Computed values

Q: What does DFT-PBEsol give for BaRuFeSe6 (space group P312)?
A: The total magnetic moment per atom is 0.15 μB per atom.

Q: What does DFT-PBEsol give for Al2 As1 In2 Sb3 (space group P-4m2) (remark: without LO-TO splitting)?
A: The highest phonon wavenumber at q = 0 (without LO–TO splitting) is 321 cm⁻¹.

Task: estimate the DFT-r2SCAN result for K2 S1 Se1 (space group P6_3mc).
Answer: formation energy -1.11 eV/atom

Q: What does MACE-MPA-0 (machine-learned potential) give for epsilon-Mn4N (under an applied pressure of 12 GPa)?
A: The cell volume per atom is 9.9 Å³/atom.
Measurements on Mn4N (Pm-3m) at ambient pressure find a volume of 11.57 Å³/atom (diffraction).

Q: What does DFT-r2SCAN give for Al3 In1 P3 Sb1 (space group Pmm2) (+1.5% biaxial strain parallel to (001)) (remark: without LO-TO splitting)?
A: The highest phonon wavenumber at q = 0 (without LO–TO splitting) is 417 cm⁻¹.

Task: estimate the DFT (LDA) result for Al3 As2 Ga1 P1 Sb1 (space group Pm) (-0.5% biaxial strain parallel to (001)) (remark: doubtful: the gap is so narrow that the bands may be crossed or inverted).
Answer: calculated minimum vertical band gap 0.134 eV

Task: estimate the DFT-HSE06 result for ScTiNbAu (space group P4mm).
Answer: cell volume per atom 18.4 Å³/atom

Q: What does rVV10 give for LiYCl4 (space group C2/m) (+1% uniaxial strain along [010])?
A: The lowest q = 0 optical phonon frequency ν_opt (minus sign if imaginary) is 66.69 cm⁻¹.

Q: What does DFT-PBEsol give for Cs3RbCl4 (space group Cmmm) (remark: without LO-TO splitting)?
A: The highest phonon wavenumber at q = 0 (without LO–TO splitting) is 142 cm⁻¹.

Q: What does r²SCAN+D3(BJ)-ATM give for Br6 Li2 Na1 P1 (space group R-3)?
A: The calculated minimum vertical band gap is 3.116 eV.

Q: What does HLE17 give for Ga5 N3 Sb2 (space group R3m)?
A: The DOS within ~0.2 eV of EF is 0.230 states/eV per atom.

Q: What does DFT-HSE06 give for Ag6 Bi1 Sb1 (space group Pmm2)?
A: The DOS within ~0.4 eV of EF is 0.201 states/eV per atom, the highest zone-center phonon frequency of the computed cell is 128.0 cm⁻¹ and the ΔH_mix relative to Ag3Sb (Pmmn) and Ag3Bi (Pmmn) is 3.708 meV atom⁻¹.